bcc Cr, (310) facet by r²SCAN -> work function 3.72 eV; vs experiment: Cr (Im-3m): work function 4.5 eV (in vacuum)
CaNi$_{2}$F$_{6}$ [P-31m], (10-11) facet by r2SCAN+U -> surface energy 0.66 J/m2
AgAuO$_{2}$ [C2/m] by r²SCAN -> net moment 0.00 μB/atom
Sr2PtGa [R3m] by optB86b-vdW -> energy of formation -0.67 eV/atom
Bi$_{3}$Mo$_{2}$AsO$_{12}$ [P1] by r²SCAN -> lattice thermal conductivity along a at 300 K by the Boltzmann equation in r2SCAN 1.85 W/(m K), lattice thermal conductivity along b at 300 K by the Boltzmann equation in r2SCAN 1.84 W/(m K), lattice thermal conductivity along c at 300 K by the Boltzmann equation in r2SCAN 1.52 W/(m K), free path beyond which half of the heat is carried at 300 K by the Boltzmann equation in r2SCAN 14.3 nm, mean lattice thermal conductivity with one isotope of each element at 300 K by the Boltzmann equation in r2SCAN 1.72 W/(m K), share of the heat-carrying phonons' scattering that is by four-phonon collisions at 300 K by the Boltzmann equation in r2SCAN 10.4 %
MgCN$_{2}$ [R-3m] by rev-vdW-DF2 -> density 2.44 g/cm³, energy above competing phases -288 meV/atom
spinel CdRh$_{2}$O$_{4}$, temperature: 300 by Boltzmann equation in the hybrid HSE06 -> mean lattice thermal conductivity at 300 K by the Boltzmann equation in HSE06 31.64 W/(m K), lattice thermal conductivity in its worst direction at 300 K by the Boltzmann equation in HSE06 31.64 W/(m K), ratio of the best direction's lattice thermal conductivity to the worst's at 300 K by the Boltzmann equation in HSE06 1.00, mean width of the phonons, as a share of their frequency, at 300 K by the Boltzmann equation in HSE06 0.40 %, share of the lattice thermal conductivity that is tunnelling between modes at 300 K by the Boltzmann equation in HSE06 2.00 %
rutile SnO$_{2}$ by r2SCANh -> theoretical band gap 2.79 eV; vs experiment: band gap 3.62 eV (rutile, 298 K)
GaAl2N3 [Cm] by r2SCAN with independent particles and G0W0's gap, at long wavelengths -> long-wave birefringence by independent particles 0.032, long-wave refractive index by independent particles 2.02; vs experiment: GaAl2N3 (alloy, P63mc): refractive index 2.211 (film, along c, prism coupling at 632.8 nm)
Ag2CdSiTe2Se2 [C2] by r2SCAN+rVV10 -> density 5.68 g/cm³, energy above competing phases 57 meV/atom, cohesive energy 3.15 eV/atom
Ti$_{3}$SnO$_{8}$ [P2/m] by r2SCANh -> net moment 0.00 μB/atom
Ba2MnSe3 [Pnma] by r2SCAN+rVV10 (remark: without scattering by spins) -> lattice thermal conductivity along a at 300 K by the Boltzmann equation in r2SCAN 1.61 W/(m K), lattice thermal conductivity along b at 300 K by the Boltzmann equation in r2SCAN 2.64 W/(m K), lattice thermal conductivity along c at 300 K by the Boltzmann equation in r2SCAN 1.39 W/(m K), mean lattice thermal conductivity with one isotope of each element at 300 K by the Boltzmann equation in r2SCAN 1.91 W/(m K), lattice thermal conductivity in its best direction at 300 K by the Boltzmann equation in r2SCAN 2.64 W/(m K)
CaCuIn$_{2}$ [Cmcm] by GGA-PBEsol -> net moment 0.00 μB/atom
oldhamite (CaS) by r²SCAN -> lattice thermal conductivity in its best direction at 300 K by the Boltzmann equation in r2SCAN 27.03 W/(m K)
Ca$_{2}$NbN$_{2}$ [P-3m1] by r2SCAN+rVV10 -> energy of formation -1.09 eV/atom
WMoB [Fmmm], (113) surface by r²SCAN -> surface energy 3.20 J/m2
Y$_{4}$CoCu$_{3}$ [Pm] by r²SCAN -> volume 21.2 Å³/atom
Ag$_{2}$ZnSnS$_{4}$ [I-4] by TASK -> theoretical excess of the least direct gap over the band gap in TASK 0.00 eV
YCuSb$_{2}$ [P4/nmm] by GGA-PBEsol -> energy of formation -0.67 eV/atom
TiMo [Pm-3m] by r2SCAN, with independent particles -> film's extinction coefficient k at 193 nm 2.68, film's refractive index n at 193 nm 0.78, thickness for an optical density of 3 at 193 nm 42 nm
Tb$_{2}$SnS$_{5}$ [Pbam] by r²SCAN -> lattice thermal conductivity in its best direction at 300 K by the Boltzmann equation in r2SCAN 4.75 W/(m K)
AgCuCdSiS$_{4}$ [I-4] by a photodiode's simulation (drift-diffusion, with HSE06's gap and carriers and r2SCAN's spectrum) -> bandwidth-efficiency product 0.00 GHz
Fe$_{5}$Co$_{4}$ [I4/mmm], (310) facet by r²SCAN -> surface energy 2.89 J/m2
Mg5Se4S [Immm] by perturbation theory (r2SCAN) -> electronic permittivity, as AMSET was given it 5.6
sulvanite Cu$_{3}$NbTe$_{4}$ [P-43m] by r2SCAN+rVV10 -> lattice thermal conductivity along a at 300 K by the Boltzmann equation in r2SCAN 5.68 W/(m K), lattice thermal conductivity along b at 300 K by the Boltzmann equation in r2SCAN 5.68 W/(m K), lattice thermal conductivity along c at 300 K by the Boltzmann equation in r2SCAN 5.68 W/(m K), free path beyond which half of the heat is carried at 300 K by the Boltzmann equation in r2SCAN 85.7 nm, mean lattice thermal conductivity with one isotope of each element at 300 K by the Boltzmann equation in r2SCAN 5.78 W/(m K), share of the heat-carrying phonons' scattering that is by four-phonon collisions at 300 K by the Boltzmann equation in r2SCAN 8.7 %
Sc$_{4}$Co$_{3}$Al$_{16}$ [P4/mmm] by r²SCAN -> volume 15.7 Å³/atom
calcite-type MgCO$_{3}$ by r²SCAN -> volume 9.3 Å³/atom; vs experiment: volume 9.31 Å³/atom (diffraction)
Fe2Zn3 [I4/mmm] by r2SCAN, from the optical spectrum -> plasma energy of the free electrons 6.59 eV
Lu$_{3}$Au$_{3}$Sb$_{4}$ [I-43d], temperature: 600, bands: hse06, doping: 19 by Boltzmann transport with scattering in proportion to the density of states (r2SCAN's bands fitted to HSE06's, without spin-orbit coupling) -> Seebeck coefficient with 10¹⁹ electrons per cm³ at 600 K, with scattering in proportion to the density of states -302 μV/K, Seebeck coefficient with 10¹⁹ holes per cm³ at 600 K, with scattering in proportion to the density of states 481 μV/K
PrY$_{3}$Zn$_{2}$ [P4/mmm] by r²SCAN -> share of sunlight that a flat surface absorbs 42 %, transmittance of daylight through a film 10 nm thick 27 %, plasmonic quality −ε1/ε2 at 633 nm 0.10, reflectance at 633 nm 53 %, mean ε2 of the transitions between bands from 800 to 2500 nm 33.8, mean absorption of a small sphere in water from 700 to 1350 nm 6.2 μm² per μm³
NaDyCl$_{4}$ [P-1] by HSE (remark: 4f levels left out) -> theoretical least direct gap 5.95 eV, theoretical band gap with spin-orbit coupling 5.85 eV
VIrBe4 [F-43m] by r²SCAN -> largest atomic moment 1.60 μB, magnetisation 0.39 T, size of the spin polarisation at Fermi level 82 %, lead of parallel spins over the best other order 21 meV per magnetic atom